Q: What does SevenNet-l3i5 (machine-learned potential) give for Ag2CuAl3 (space group P4/mmm, #123) (remark: doubtful: it relaxed to a cell whose proportions differ from the given one's by over 8%)?
A: The volume is 16 Å³/atom.

Q: What does GGA-PBEsol give for NiMn2S4 (space group C2/m, #12) (remark: not the ground state)?
A: The mean distance from the Mn site to its 6 nearest neighbours is 2.287 Å.

Q: What does PET-OMat-S (machine-learned potential) give for MnNiCu5 (space group Cm, #8) (remark: not the ground state)?
A: The formation energy is 0.1 eV/atom.

Task: estimate the MACE-MPA-0+D3(BJ) (machine-learned potential) result for Cs2BaGe2Te4 (space group C2/m, #12).
Answer: lowest optical phonon at the zone centre (negative if imaginary) 25.55 cm⁻¹

Task: estimate the r2SCANh result for LiCa2AgCl6 (space group R3, #146) (+2% biaxial strain in the (0001) plane).
Answer: calculated band gap 5.0 eV

Q: What does PET-OMat-S (machine-learned potential) give for Sr3MnN3 (space group P6_3/m, #176) (-0.5% biaxial strain in the (0001) plane)?
A: The energy relative to the unstrained cell is 0.191 meV/atom and the mean in-plane stress, positive in tension is -0.332 GPa.

Q: What does HSE06 hybrid DFT give for SnGe5N8 (space group F-43m, #216)?
A: The calculated band gap is 3.2 eV.

Q: What does r2SCAN+rVV10 give for Ti2CoNiSi2 (space group R3m, #160) (+1% biaxial strain in the (0001) plane)?
A: The energy relative to the unstrained cell is 1.937 meV/atom and the mean in-plane stress, positive in tension is 2.131 GPa.

Task: estimate the SevenNet-l3i5 (machine-learned potential) result for Na3Sc3Ga2N6 (space group P-6, #174) (+1.6% biaxial strain in the (0001) plane).
Answer: volume 14 Å³/atom

Task: estimate the vdW-DF3-opt2 result for elemental phosphorus (space group R-3m, #166) (started as R-3m).
Answer: volume 18 Å³/atom
As measured, P (Cmce) has a volume of 19.03 Å³/atom (293 K, diffraction).

Q: What does r2SCAN meta-GGA give for Ti2CuAl (space group Pmmm, #47) (+3% biaxial strain in the (001) plane, other dimensions held)?
A: The density of states within about 0.2 eV of the Fermi level is 0.783 states/eV per atom, the energy relative to the unstrained cell is 22.89 meV/atom and the mean in-plane stress, positive in tension is 7.882 GPa.

Q: What does GGA-PBEsol give for Mg2Fe3Ge (space group R-3m)?
A: The density of states within about 0.2 eV of the Fermi level is 0.897 states/eV per atom, the spin polarisation near the Fermi level is -50.23 %, the largest spin moment on one atom is 1.946 μB, the magnetocrystalline anisotropy (positive for an easy axis) is -0.143 meV/atom, the magnetocrystalline anisotropy per volume (positive for an easy axis) is -1.656 MJ/m³ and the orbital moment of the most magnetic element is 0.056 μB.

Q: What does HISS give for PrCoSi (space group P4/nmm) (remark: doubtful: the cells may be in different spin or electronic states, so their differences needn't come from the stated change)?
A: The net magnetic moment is 0.7 μB/atom.

Task: estimate the GW (G₀W₀@r2SCAN) result for 10H-zinc monosulfide (+1.5% shear strain between [11-20] and [1-100]) (remark: doubtful: the k-mesh, or the interpolation on it, may be too coarse).
Answer: calculated smallest direct gap 3.557 eV
In experiments on unstrained ZnS (β, F-43m), the band gap is 3.54 eV (300 K).

Q: What does PET-MAD-S 1.6 (machine-learned potential) give for B5N3PAs (space group Imm2, #44)?
A: The volume is 8 Å³/atom.

Task: estimate the r2SCAN+D3(BJ) result for Te2I (space group C2/m).
Answer: hole mass (harmonic mean over directions) 0.350 m_e, shear modulus (Hill average) 8.01 GPa, Young's modulus (Hill average) 20.87 GPa and Poisson's ratio (Hill average) 0.303

Q: What does HSE06 hybrid DFT give for Fe3Sn (space group P63/mmc) (-0.5% biaxial strain in the (10-10) plane)?
A: The density of states within about 0.2 eV of the Fermi level is 0.316 states/eV per atom, the spin polarisation near the Fermi level is -24.31 % and the largest spin moment on one atom is 3.072 μB.
Experiment gives unstrained Fe3Sn (P63/mmc) an ordered moment of 2.27 μB (single crystal, for Fe, 2 K, SQUID saturation magnetisation per Fe).

Task: estimate the r2SCAN meta-GGA result for TiNbZn4 (space group F-43m, #216) (-1.5% biaxial strain in the (001) plane).
Answer: volume 14 Å³/atom

Q: What does r2SCAN meta-GGA give for YbPt5 (space group P6/mmm) (+1.6% uniaxial strain along [0001])?
A: The mean transverse strain is -0.466 %.

Task: estimate the DFT-LDA result for Li7NbO6 (space group R3) (-1% biaxial strain in the (11-20) plane).
Answer: energy relative to the unstrained cell 0.963 meV/atom and mean in-plane stress, positive in tension -1.801 GPa

Q: What does BEEF-vdW give for HfZr3Si8 (space group P-1, #2) (remark: doubtful: it includes the strain energy of another functional's geometry)?
A: The energy relative to the Cm order is 0.080 meV/atom.

Q: What does HSE06 hybrid DFT give for Mg2Ni3Si Laves phase (-3% uniaxial strain along [0001])?
A: The calculated band gap is 0.0 eV.

Task: estimate the HSE06 hybrid DFT result for LaNi (space group Cmcm, #63) (+2% biaxial strain in the (001) plane).
Answer: calculated band gap 0.0 eV
In experiments on unstrained LaNi (Cmcm), the band gap is 0 eV (a metal, no gap).

Q: What does MACE-MPA-0 (machine-learned potential) give for MnNi7 (space group P4/mmm, #123)?
A: The formation energy is -0.1 eV/atom.